| compound | space group | case | theory | remark | result | experiment |
|---|---|---|---|---|---|---|
| CdInAlO4 | R3m | -2% uniaxial strain along [11-20] | PBEsol+D3 | - | calculated band gap 0.94 eV | - |
| wurtzite ZnS | - | uniaxial [0001] strain of -0.5% | DFT-PBE | - | static dielectric constant 9.2 | unstrained ZnS (phase not stated): static permittivity = 8.4 (low frequency) |
| Al2PCl2Br | P2/m, monoclinic | - | PBE+D3(BJ) | without LO-TO splitting | highest zone-center phonon 539 cm-1 | - |
| beta-Si3N4 | P63/m | at 5 GPa | DFT-r2SCAN | - | volume 10.2 Å³/atom | Si3N4 (P63/m) at ambient pressure: volume = 10.39 Å³/atom (200 K, diffraction) |
| ordered Ge0.125Si0.875 | Pmm2, orthorhombic | at 3 gigapascals | DFT-PBEsol | - | lattice constant a 3.827 Å; lattice constant b 7.652 Å; lattice constant c 5.392 Å; density 2.831 g/cm³; mean distance to the nearest neighbour 2.333 Å; shortest distance from Ge to its first shell of neighbours 2.363 Å | - |
| marcasite-type FeP2 | Pnnm, orthorhombic | - | DFT-r2SCAN | without LO-TO splitting | highest zone-center phonon 497 cm-1 | - |
| TiNbCrN3 | P3m1, trigonal | - | DFT (LDA) | - | density of states within about 0.4 eV of the Fermi level 0.530 states/eV per atom; spin polarisation near the Fermi level 13.07 %; largest spin moment on one atom 1.901 μB | - |
| MgPbO2I2 | Pmm2 | - | PBE+D3(BJ) | - | density 5.999 g/cm³; mean distance to the nearest neighbour 2.429 Å; lattice constant a 3.724 Å; lattice constant b 4.104 Å; lattice constant c 9.369 Å; mean distance from the Pb site to its 4 nearest neighbours 2.245 Å | - |
| PbCd3Se4 | Cm, monoclinic | biaxially strained by -1.2% in the (100) plane | DFT (LDA) | - | volume 27.0 Å³/atom | - |
| KBiZr2O6 | C2/m | - | r²SCAN+D3(BJ) | - | formation energy -2.69 eV/atom | - |
| Zn3O2S | Imm2, orthorhombic | - | HSE06@PBE | - | calculated smallest direct gap 1.630 eV | - |
| Pt4Mn3Al | Im-3m | - | DFT-PBEsol | not the ground state | lowest optical phonon at the zone centre (negative if imaginary) 38.88 cm⁻¹ | - |
| fluorite-type SiO2 | Fm-3m | - | DFT-PBEsol | - | calculated band gap 1.81 eV | SiO2 (amorphous, fused silica): band gap = 9.0 eV (298 K) |
| LiHg2Si2 | P4/mbm | - | MACE-MPA-0 (machine-learned potential) | without LO-TO splitting | highest zone-center phonon 314 cm-1 | - |
| GaAl2N2P | P2_1, monoclinic | uniaxial [100] strain of +2% | GLLB-SC | doubtful | hole mass (harmonic mean over directions) 0.573 m_e | - |
| GaPO4 | I-4, tetragonal | +3.6% [110] uniaxial strain, lateral dimensions fixed | DFT (LDA) | doubtful | hole mass (harmonic mean over directions) 4.195 m_e | - |
| Sn2Ge3Si3 | Cm | +1.2% uniaxial strain along [100] | GFN1-xTB (tight binding) | - | volume 25.2 Å³/atom | - |
| Ni3Fe | I4/mmm | -2.4% biaxial strain in the (001) plane | CHGNet 0.3.0 (machine-learned potential) | - | energy relative to the unstrained cell 4.918 meV/atom; mean in-plane stress, positive in tension -3.132 GPa | - |
| CaCdSnH2 | P3m1, trigonal | at the lattice parameters of SrCdSnH2 | DFT-PBE | - | density of states within about 0.2 eV of the Fermi level 0.048 states/eV per atom | - |
| ordered Cd0.75Zn0.25Se | Pm, monoclinic | at 8 gigapascals | DFT-r2SCAN | without LO-TO splitting | highest zone-center phonon 255 cm-1 | - |
| KYHf2O6 | P4/mmm | - | DFT-PBE | - | electron effective mass 0.50 m_e | - |
| GeSi2O6 | C222 | - | MACE-MPA-0+D3(BJ) (machine-learned potential) | - | volume 14.6 Å³/atom | - |
| In5P3Bi2 | I-4m2, tetragonal | - | DFT-HSE06 | - | calculated band gap 0.00 eV | - |
| ZrSe2 | - | 2D slab | DFT (LDA) | - | mean distance to the nearest neighbour 2.659 Å; height between the outermost atoms 3.146 Å; lattice constant a 3.713 Å; mean distance from the Se site to its 3 nearest neighbours 2.659 Å | - |